Calculated properties

When cubic perovskite YAlO3 (space group Pm-3m) is calculated with HSE06 hybrid DFT, the mean atomic volume is 9.9 A^3/atom. Experimentally, YAlO3 (P63/mmc) has a volume of 12.34 Å³/atom (diffraction). We ran r2SCAN meta-GGA on cubic LiCo4As12 (space group Im-3) and found that its mean atomic volume is 16.5 A^3/atom. We ran r2SCAN meta-GGA on cubic CaTiF6 (space group Fm-3m) and found that its mean atomic volume is 17.5 A^3/atom. Measurements on CaTiF6 (R-3m) find a volume of 16.99 Å³/atom (diffraction). We ran r2SCAN+U+rVV10 on tavorite-type LiV(PO4)F and found that its mean atomic volume is 10.8 A^3/atom.